Formula; Symmetry; System; expt.; Functional; Remark; Result
BGaAlSb3; P3m1, #156; -; -; PBE+D3(BJ); -; calculated band gap 0.0 eV
HfTi2NbO8; Cmmm; -; -; GGA-PBEsol; -; largest spin moment on one atom 0.250 μB
BeMg3O4; Cm, #8; -; -; MACE-MPA-0 (machine-learned potential); -; volume 11 Å³/atom
GeS2 (germanium(IV) sulfide); P42/nmc, #137; -; GeS2 (amorphous): optical gap 3.07 eV (298 K, Tauc gap); HSE06; -; calculated band gap 2.3 eV
CdI2-type platinum diselenide; -; -1% [1-100] uniaxial strain; -; optB88-vdW; doubtful: it relaxed to a cell whose proportions differ from the given one's by over 8%; "density of states within about 0.2 eV of the Fermi level 0.170 states/eV per atom; energy relative to the unstrained cell 0.733 meV/atom; uniaxial stress, positive in tension -1.151 GPa"
NaCaBr3; Pm-3m, #221; -; -; GW (G₀W₀@LDA); -; calculated band gap 5.1 eV
Cu2ZnSnSTe3; P1, #1; uniaxial strain ∥ [001]: -3.6%, transverse dimensions constant; -; LDA; doubtful; density of states within about 0.2 eV of the Fermi level 0.041 states/eV per atom
NiBSi9C9; P3m1; -; -; GGA-PBE; -; volume 11 Å³/atom
ScGaAl2O6; Cm, #8; -; -; rSCAN; doubtful; hole mass (harmonic mean over directions) 3.573 m_e
NaLaZr2O6; Imm2; -; -; GGA-PBEsol; -; volume 13 Å³/atom
ZrGeSi2N4O2; P1, #1; -; -; MACE-MPA-0 (machine-learned potential); -; "shear modulus (Hill average) 46.80 GPa; Young's modulus (Hill average) 119.8 GPa; Poisson's ratio (Hill average) 0.280; longitudinal speed of sound in a polycrystal 6.556 km/s; transverse speed of sound in a polycrystal 3.622 km/s; elastic Debye temperature 494.6 K"
Hf2VCN2; Imm2, #44; -4.5% biaxial strain parallel to (010); -; r²SCAN; "not the ground state; doubtful"; "density of states within about 0.2 eV of the Fermi level 0.454 states/eV per atom; energy relative to the unstrained cell 99.46 meV/atom; mean in-plane stress, positive in tension -36.62 GPa"
CaZnO2; P3m1, #156; -; -; GW (G₀W₀@PBEsol); -; calculated smallest direct gap 3.225 eV
WSi3C4; P3m1, #156; +1.5% biaxial strain parallel to (0001); -; GGA-PBE; -; volume 11 Å³/atom
TaNbP2; Imm2, #44; -; -; PET-OMat-S (machine-learned potential); -; lowest optical phonon at the zone centre (negative if imaginary) 155.5 cm⁻¹
cubic perovskite strontium cobaltite; -; -; ordered moment 2.5 μB (cubic perovskite, single crystal, for Co, high-pressure synthesis); optB88-vdW; -; "density of states within about 0.2 eV of the Fermi level 0.705 states/eV per atom; spin polarisation near the Fermi level -75.82 %; largest spin moment on one atom 1.856 μB"
Rh (rhodium metal); Fm-3m, #225; -; volume 13.75 Å³/atom (diffraction); GGA-PBE; -; volume 14 Å³/atom
Ba2InNbO6 (barium indium niobate); P4/mmm, #123; under biaxial strain of +3% in the (001) plane, other dimensions fixed; -; r²SCAN; doubtful; electron effective mass 0.50 m_e
B2AlN3; P3m1, #156; -; -; HSE06; -; calculated band gap 4.4 eV
tetragonal PTO; P4mm, #99; -; static permittivity 190 (298 K); GGA-PBEsol; -; static dielectric constant 77
NiPtF6; R-3, #148; -; volume 12.00 Å³/atom (diffraction); PET-OMat-S (machine-learned potential); -; volume 13 Å³/atom
InAl5P2As4; Pmm2, #25; -1.2% biaxial strain parallel to (010); -; r²SCAN; -; calculated band gap 1.5 eV
TiSiC2; P63mc; -; -; GGA-PBE; -; volume 12 Å³/atom
Cu3Pd5; I4/mmm; on the lattice of Cu3Ni5; -; GGA-PBE; -; "mean distance to the nearest neighbour 2.506 Å; mean distance from the Pd site to its 12 nearest neighbours 2.514 Å"
MoWS4; P21/c, #14; at a pressure of 5 GPa; -; GGA-PBEsol; doubtful; volume 16 Å³/atom
Fe3Co2Ni; Cmmm, #65; +1.5% [100] uniaxial strain; -; PET-OMat-S (machine-learned potential); -; volume 11 Å³/atom
TiTaCo8Cu2; R3m; -2% uniaxial strain along [0001]; -; GGA-PBEsol; doubtful; magnetic moment 0.5 μB/atom
B2 NbRu; -; -; volume 16.14 Å³/atom (diffraction); revPBE; -; volume 16 Å³/atom
Ag2B; P42/mnm, #136; -; -; GGA-PBE; -; formation energy 0.8 eV/atom
GeSi2O6; C222, #21; -; -; GGA-PBE; -; "lattice constant a 5.167 Å; lattice constant b 9.104 Å; lattice constant c 5.698 Å; density 2.785 g/cm³; mean distance to the nearest neighbour 1.637 Å"
hexagonal lanthanum(III) chloride; P63/m, #176; at a pressure of 6 GPa; LaCl3 (P63/m) at ambient pressure: band gap 7.0 eV; revPBE; -; calculated band gap 4.2 eV
MnP-type iron arsenide; -; under biaxial strain of +1.5% in the (100) plane, other dimensions fixed; -; LAK; -; magnetic moment 0.0 μB/atom